First-principles data

crystal  space group  experimental value  theory  E_f [eV per atom]
Cs3 I1 Te1  P21/m  -  r2SCAN+rVV10  -1.4
alpha-CaH2  -  formation enthalpy -45.1 kcal/mol (orthorhombic, C29 type)  r2SCAN+rVV10  -0.7
Ba1 Ga1 In1 Te4  P4/nbm  -  r2SCAN+rVV10  -0.9
Cs1 Pb1 Rh1 Sn3  Fmm2  -  DFT-PBE  -0.3
Ba1 Pd3 Sr2  Cmcm  -  r2SCAN+rVV10  -0.6
La2RuI2  R3m  -  optB86b-vdW  -0.8
B2 C1 La1 Pt2  I4/mmm  -  DFT-r2SCAN  -0.7
Li2 O3 Pb1  C2/m  -  r2SCAN+rVV10  -1.6
La3 N6 Zr2  I4/mmm  -  DFT-r2SCAN  -1.5
C54 TiSi2  Fddd  formation enthalpy -170 kJ/mol (give or take 0.029, by high-temperature calorimetry)  DFT-r2SCAN  -0.5
La2 Pd1 Zn1  Fm-3m  -  DFT-r2SCAN  -0.5
Li2ZnS2  P3m1  -  r2SCAN+rVV10  -1.3
Al1 Be71  P-62m  -  DFT-r2SCAN  0.0
Cl3 Mg3 P1  Pm-3m  -  r2SCAN+rVV10  -1.7
As2 Cd1 O6  P-31m  -  r2SCAN+rVV10  -1.5
BaIr2Ga2  I4/mmm  -  DFT-r2SCAN  -0.6